r²SCAN gives α-Sr<sub>2</sub>VO<sub>4</sub> [No. 139] (+1% biaxial strain in the (001) plane) a volume of 13 Å^3/atom. In the lab, unstrained Sr2VO4 (I4/mmm) shows a volume of 13.22 Å³/atom (diffraction). SevenNet-l3i5 (machine-learned potential) gives In<sub>3</sub>Sn<sub>2</sub>GeSb<sub>3</sub> [No. 146] a G<sub>Hill</sub> of 10.90 GPa, a Hill Young's modulus E<sub>H</sub> of 29.16 GPa, a highest phonon frequency at q = 0 for the cell used in the calculation of 122.3 cm^-1, a formation energy referenced to the P3m1 phases of InSnSb and InGeSb of 5.649 meV/atom, a Voigt-Reuss-Hill Poisson ratio ν<sub>VRH</sub> of 0.337 and a polycrystalline longitudinal sound velocity of 2.647 km s⁻¹. HSE gives C15 NbCr2 [Fd-3m] (-1.2% uniaxial strain along [110]) a computed E<sub>gap</sub> of 0.0 eV. PET-MAD-S 1.6 (machine-learned potential) predicts that BaW2S6 [C2/m] has a volume of 25 Å^3/atom. HSE gives the radium strontium oxide Ra<sub>3</sub>SrO<sub>4</sub> [No. 65] a computed direct band gap of 3.113 eV. HSE gives W<sub>2</sub>CuCS<sub>2</sub> [No. 156] (on the lattice of Nb2CuCS2) a computed E<sub>gap</sub> of 0.0 eV. rVV10 gives ordered TaSnS<sub>3.5</sub>Se<sub>0.5</sub> [No. 156] (-1.5% uniaxial strain along [11-20]) (remark: without LO-TO splitting) a maximum zone-center phonon frequency (no LO-TO splitting) of 359 cm^-1. RPA@r2SCAN gives YPdSi2 [R-3m] an E<sub>form</sub> of -0.7 eV/atom.